Simulation summary

When ordered In$_{0.5}$Ga$_{0.5}$O (space group R3m) is calculated with PET-OMAD-S (machine-learned potential), the atomic volume is 16.7 Å³ per atom. We ran PBEsol on Co$_{3}$PtSi$_{4}$ (space group R3) and found that its atomic volume is 11.5 Å³ per atom. When gallium(III) antimonide (space group P6/mmm) is calculated with PBEsol, the atomic volume is 23.5 Å³ per atom. We ran PET-OMat-S (machine-learned potential) on thallous chloride (space group Cmcm) and found that its atomic volume is 33.4 Å³ per atom. In experiments on TlCl (Pm-3m), the volume is 29.68 Å³/atom (diffraction). We ran AM05 on TiTaO$_{4}$ (space group P$\bar{4}$2$_{1}$m) and found that its atomic volume is 11.2 Å³ per atom. When Li$_{3}$Co$_{2}$VO$_{6}$ (space group C2/m) (-1% uniaxial strain along [010]) is calculated with SevenNet-l3i5 (machine-learned potential), the atomic volume is 8.7 Å³ per atom. We ran PBE on germanium antimonide (space group Fm$\bar{3}$m) (+2% biaxial strain in the (001) plane) and found that its atomic volume is 25.5 Å³ per atom. We ran SevenNet-0 (machine-learned potential) on MgLa$_{2}$O$_{4}$ (space group I4/mmm) (+0.8% uniaxial strain along [110]) and found that its atomic volume is 13.9 Å³ per atom. When silicon dioxide (space group C222$_{1}$) (-3% biaxial strain in the (100) plane) is calculated with MACE-MPA-0 (machine-learned potential), the atomic volume is 14.7 Å³ per atom. As measured, unstrained SiO2 (C2221) has a volume of 15.08 Å³/atom (diffraction). When ordered Hf$_{0.375}$Ti$_{0.625}$Si (space group Pmm2) is calculated with r2SCAN, the atomic volume is 15.8 Å³ per atom. We ran MS2 on W5MoN6 (space group P-6m2) and found that its atomic volume is 10.2 Å³ per atom. When gold (-0.8% uniaxial strain along [001]) is calculated with PBE, the atomic volume is 18.2 Å³ per atom. Experimentally, unstrained Au (Fm-3m) has a volume of 16.88 Å³/atom (293 K, diffraction).